Cs2PtF4Cl2 in I4/mmm by HSE03 -> calculated widest band gap in the vicinity of the Fermi level 3.251 eV, calculated gap between the highest occupied and lowest unoccupied levels 3.251 eV
Ge3N4 in P31c, Rh substituting for Ge (site 2 of 2), 1 in 12 by HSE -> calculated widest band gap in the vicinity of the Fermi level 1.811 eV, calculated gap between the highest occupied and lowest unoccupied levels 1.811 eV, net μ_spin per cell 1 Bohr magnetons, maximum site-projected spin moment 0.467 Bohr magnetons
powellite (calcium molybdate) by TASK -> calculated widest band gap in the vicinity of the Fermi level 4.442 eV, calculated gap between the highest occupied and lowest unoccupied levels 4.442 eV; vs measured: band gap 3.79 eV (tetragonal scheelite, powder, UV-vis diffuse reflectance)
ordered In0.25Al0.75As0.75Sb0.25 in Pm by HSE -> calculated widest band gap in the vicinity of the Fermi level 1.409 eV, calculated gap between the highest occupied and lowest unoccupied levels 1.409 eV
2H-zinc sulphide, Se substituting for Zn, 1 out of 18 by DD-RSH-CAM -> calculated widest band gap in the vicinity of the Fermi level 2.779 eV, calculated gap between the highest occupied and lowest unoccupied levels 2.779 eV; vs measured: undoped ZnS (2H, P63mc): band gap 3.91 eV (2 K, gap at Gamma)
Ba2LaNbO6 in C2/m, Cd substituting for Nb, 1 out of 4 by r2SCAN+rVV10 (remark: doubtful) -> calculated widest band gap in the vicinity of the Fermi level 2.879 eV
PbSe (lead(II) selenide) in P-3m1, neutral Se-on-Pb antisite defect, cell size N_atoms = 36 by HSE (remark: doubtful: the cell's symmetry or starting geometry may have kept it from a lower structure) -> calculated widest band gap in the vicinity of the Fermi level 0.513 eV, calculated gap between the highest occupied and lowest unoccupied levels 0.000 eV; vs measured: undoped PbSe (Fm-3m): band gap 0.28 eV (300 K)
ordered Sr0.25Ca0.75O in Pm-3m, Rb substituting for Sr, 1 out of 8 by DSH (remark: doubtful: the k-mesh, or the interpolation on it, may be too coarse) -> calculated widest band gap in the vicinity of the Fermi level 3.561 eV